## rhombohedral Sb2SeTe2 (space group R-3m, #166), atomically thin sheet, 2 layers thick
PBE+D4 results
electron affinity: 5.04 eV

## CsCl-type AlCo
PBE results
polycrystalline longitudinal sound velocity: 7.322 km/s
polycrystalline shear wave velocity: 4.277 km/s
Debye temperature from elastic constants: 624.0 K
lab value: Debye temperature = 630 K (calorimetric, adiabatic low-temperature calorimetry)

## trigonal Al4GaB7N12 (space group P3m1, #156)
PBEsol results
K0: 268 GPa

## hexagonal indium gallium aluminum oxide (In2GaAlO6) (space group P-6m2, #187), neutral indium monovacancy (V_In), cell size N_atoms = 30
PBE results
average outward relaxation of the first-neighbor shell around the defect: 0.249 Å
largest host-atom relaxation distance: 0.265 Å

## rhombohedral indium gallium aluminum oxide (InGa2AlO6) (space group R3, #146)
SevenNet-l3i5 (machine-learned potential) results
Debye temperature from elastic constants: 561.1 K

## Heusler Ni2MnSn(110) surface, 6.4-Å-thick slab
PBE results
surface energy: 1.24 J/m²

## hexagonal Ni-Cu compound NiCu(11-20) surface (space group P-6m2, #187), 7.4-Å-thick slab
PBE results
maximum site-projected spin moment: 0.521 μ_B

## monoclinic Bi8O8Te3Se (space group C2/m, #12)
PBEsol results
volumetric mass density: 9.640 g cm⁻³
mean nearest-neighbor separation: 2.529 Å
lattice constant a: 11.17 Å
cell parameter along the b axis: 11.17 Å
c lattice constant: 6.838 Å
∠(a, c) of the conventional cell: 114.0 °

## Ga4TeSe3 (space group P3m1), neutral H interstitial, 32-atom cell, from the pure elements
PET-OMat-S+D3(BJ) (machine-learned potential) results
formation energy E_f: 0.81 eV

## Mg2Sb3 (space group P-3m1), (11-20) surface, 7.2 Å film
PET-MAD-S 1.6 (machine-learned potential) results
surface energy: 0.39 J/m²

## trigonal palladium nickel germanide (PdNiGe) (space group P3m1, #156), (11-20) facet, 6.1-Å-thick slab
PET-OMat-S (machine-learned potential) results
surface energy: 1.07 J/m²

## LiF (space group Fm-3m), neutral F vacancy, 54-atom cell
r2SCAN results
total spin moment ms of the cell: 1 μ_B
maximum site-projected spin moment: 0.016 μ_B

## tetragonal ZnGeSb2 (space group P-4m2, #115), atomically thin sheet, 2 layers thick
rev-vdW-DF2 results
cleavage energy: 0.60 J/m²

## 2H-CuInO2 (space group P63/mmc), (11-20) surface, 8.4 Å film
HSEsol results
electron affinity: 4.11 eV

## WSSe, neutral S-on-W antisite in a sheet, 36-atom cell
PBE results
remark: doubtful
electron affinity: 4.98 eV

## trigonal magnesium zinc oxide (Mg2ZnO3) (space group P-3m1, #164), neutral oxygen monovacancy (V_O) (next to 6 Mg), cell size N_atoms = 24
WC results
computed widest band gap in the vicinity of the Fermi level: 1.144 eV
computed HOMO-LUMO energy gap ΔEHL: 1.043 eV